DFT results

[PBEsol] CuAgSb [P4/nmm]: C33 = 154.4 GPa, C44 = 26.37 GPa, Hill-averaged Poisson ratio = 0.378, aggregate compressional wave velocity VP = 3.868 km s⁻¹, speed of sound (shear waves, polycrystal) = 1.713 km s⁻¹, Debye temperature (elastic) = 220.0 K
[rigid-ion Morse (force field)] thortveitite (scandium disilicate) [C2/m], -1.5% isotropic strain within the (100) plane: energy difference ΔE with respect to the unstrained lattice = 5.140 meV atom⁻¹, mean biaxial stress (tension positive) = -4.760 GPa
[M05-2X] Sc3BiSeTe5 [Cm], +1% isotropic strain within the (100) plane: computed Eg^dir = 3.610 eV
[HSE06] CsLi2BiBr6 [R-3]: computed energy gap = 4.24 eV
[PBEsol] Mg5ZnO6 [P4/mmm], at 3 GPa: frequency of the lowest Γ-point optical mode (negative values denote imaginary frequencies) = 121.0 cm-1, average lattice thermal conductivity at 300 K = 24.21 W/m·K, in-plane (⊥ c) lattice thermal conductivity at 300 K = 28.23 W/m·K, c-axis phonon thermal conductivity κph at T = 300 K = 16.18 W/m·K, average lattice thermal conductivity of the isotopically pure crystal at 300 K = 25.63 W/m·K
[r2SCAN] TiNiSi [C2/m]: cell volume per atom = 13.1 Å³/atom; vs observed: TiNiSi (Pnma): volume 13.19 Å³/atom (diffraction)
[PBEsol] NiPt [Pm-3m]: cell volume per atom = 12.7 Å³/atom
[PBEsol] SrNi2Zn3 [P6/mmm]: B0 = 92 GPa
[LDA] WMo2STe3Se2 [Cm], +3% biaxial strain in the (001) plane: cell volume per atom = 22.5 Å³/atom
[r2SCAN] BaGa3Al [I4mm] (remark: without LO-TO splitting): ω_max(Γ) = 275 cm-1
[r2SCAN] SnTaNbO6 [Cm], +0.5% isotropic strain within the (001) plane: cell volume per atom = 14.9 Å³/atom
[r2SCAN] Cr2MoCo [Fm-3m] (remark: doubtful): cell volume per atom = 12.6 Å³/atom
[HSE06] CuCdAlS3 [Cm], +1% biaxial strain in the (001) plane: computed Eg^dir = 1.928 eV, energy difference ΔE with respect to the unstrained lattice = 1.228 meV atom⁻¹, mean biaxial stress (tension positive) = 0.939 GPa
[rVV10] beta-indium monoselenide, [1-100] axis strained uniaxially by +2%: energy difference ΔE with respect to the unstrained lattice = 1.846 meV atom⁻¹, uniaxial stress (+ tensile, − compressive) = 0.957 GPa
[PET-OMAD-S (machine-learned potential)] In2Ga2N3As [Pmm2], +1.2% biaxial strain in the (010) plane: energy difference ΔE with respect to the unstrained lattice = 2.803 meV atom⁻¹, mean biaxial stress (tension positive) = 2.304 GPa
[HSE06] SrCa2Ga [P4mm]: ΔHf = -0.20 eV per atom